First-principles data

When MnHfF6 in R-3 is calculated with r2SCAN+U, the atomic volume is 16.2 Å3/atom.

We ran r2SCAN+U on ZnMoO2 in R-3m and found that its atomic volume is 13.4 Å3/atom.

We ran r²SCAN on cubic perovskite rubidium magnesium trifluoride in Pm-3m and found that its atomic volume is 13.4 Å3/atom.

We ran r²SCAN on monoclinic lithium metastannate and found that its atomic volume is 9.9 Å3/atom.

When ZrTe5 in Cm is calculated with r2SCAN+rVV10, the atomic volume is 32.7 Å3/atom.

We ran r2SCAN+U on 8H hexagonal perovskite Ba2CrTaO6 and found that its atomic volume is 13.5 Å3/atom.

When BaLa2Sc2O7 in P42/mnm is calculated with r²SCAN, the atomic volume is 14.6 Å3/atom.

When Sr3CrN3 in P63/m is calculated with r²SCAN, the atomic volume is 19.6 Å3/atom.

We ran r²SCAN on BiCu6O8 in Fm-3m and found that its atomic volume is 13.4 Å3/atom.

When Y2ZnSe4 spinel is calculated with r2SCAN+rVV10, the atomic volume is 26.5 Å3/atom.

We ran r²SCAN on ZnIr2S4 in Fd-3m and found that its atomic volume is 17.8 Å3/atom.

We ran r²SCAN on beryllium aluminium oxide in Pnma and found that its atomic volume is 8.1 Å3/atom. Experiment gives BeAl2O4 (Pnma) a volume of 8.14 Å³/atom (diffraction).

We ran r2SCAN+rVV10 on AlSiAsS in P3m1 and found that its atomic volume is 22.6 Å3/atom.

We ran r²SCAN on Zn3Al2S6 in R3 and found that its atomic volume is 20.7 Å3/atom.

When Ba2CaO3 in P-3m1 is calculated with r²SCAN, the atomic volume is 18.6 Å3/atom.

When RuO4 in C2/c is calculated with r2SCAN+rVV10, the atomic volume is 14.4 Å3/atom.